Calculated properties

PBEsol predicts that chromic chloride (CrCl₃) (Pm3̄m, #221) (at the lattice parameters of MoCl₃) has a net moment of 0.75 μB/atom. As measured, unstrained CrCl3 (R-3) has a saturation moment per atom of 0.72 μB (in a saturating field, magnetometry).

mTASK predicts that Sn₂ZrS₃Te₃ (P3m1, #156) (uniaxial strain ∥ [112̄0]: +1.6%, transverse dimensions constant) has a density of states within about 0.2 eV of the Fermi level of 0.143 states/eV per atom.

PBEsol gives TaBAsO (P4/nmm, #129) a density of states within about 0.2 eV of the Fermi level of 0.465 states/eV per atom.

PBEsol gives CsLaTi₂O₆ (P4/mmm, #123) an energy of formation of -3.06 eV/atom.

r²SCAN predicts that Sr2CoN2O8 (C2/m) (at 8 GPa) (remark: doubtful: the cells may be in different spin or electronic states, so their differences needn't come from the stated change) has a longest distance from O to its first shell of neighbours of 1.426 Å and a change in volume of -9.110 %.

r²SCAN predicts that KTlCdSnSe4 (I222) has a density of 5.700 g/cm³, a mean distance to the nearest neighbour of 2.792 Å, a lattice constant a of 6.984 Å, a lattice constant b of 8.111 Å, a lattice constant c of 8.129 Å and a mean distance from the Se site to its 2 nearest neighbours of 2.633 Å.

PBEsol+DMFT gives Ti₃VRu₂Si₄ (Amm2, #38) (+1.5% axial strain in the [010] direction) a largest lasting moment of a d shell in the paramagnet of 0.852 μB, a largest instantaneous moment of a d shell of 2.055 μB and a mass enhancement of the quasiparticles of 1.507.

rMS-RPBEl gives CuAu-ordered copper indium disulfide (-1% axial strain in the [110] direction) an energy relative to the unstrained cell of -0.016 meV/atom and a uniaxial stress, positive in tension of -0.432 GPa.

PBEsol predicts that PrFe₂C₂ (I4/mmm, #139) has a volume of 11.3 Å³/atom.

PBEsol gives ZnWSe₄ (P2/c, #13) a mean distance from the Se site to its first shell of neighbours of 2.506 Å.

r²SCAN+rVV10 predicts that oxygen (O) (P4₂/mnm, #136) has a volume of 15.8 Å³/atom.

mBEEF gives MnCo₂Al (P4₂/mmc, #131) a net moment of 1.11 μB/atom. As measured, MnCo2Al (Fm-3m) has a net moment of 1 μB/atom (at 4.2 K, by magnetometry, on a polycrystal).